compound, space group, case, functional, result, experimental value
1T-HfSe₂, "P3̄m1, #164", -1.5% biaxial strain in the (0001) plane, HSE06, calculated smallest direct gap 1.949 eV, "unstrained HfSe2 (1T, P-3m1): smallest direct gap 2.02 eV (reflectivity)"
rutile SnO2, P42/mnm, -, HSE06@PBE, calculated band gap 2.35 eV, band gap 3.6 eV (bulk)
brookite TiO2, Pbca, -, GFN1-xTB (tight binding), volume 9.6 Å³ per atom, volume 10.72 Å³/atom (diffraction)
hexagonal LiCaSn, "P6̄m2, #187", -, r²SCAN, density of states within about 0.2 eV of the Fermi level 0.368 states/eV per atom, -